How well do first-principles methods describe HfCuSiAs (P4/nmm)?

Lattice constant c
- calculated, GGA-PBEsol: 9.503 Å
- calculated, r²SCAN: 9.672 Å
- experiment: 9.601 Å

Lattice constant a
- calculated, GGA-PBEsol: 3.622 Å
- calculated, r²SCAN: 3.619 Å
- experiment: 3.634 Å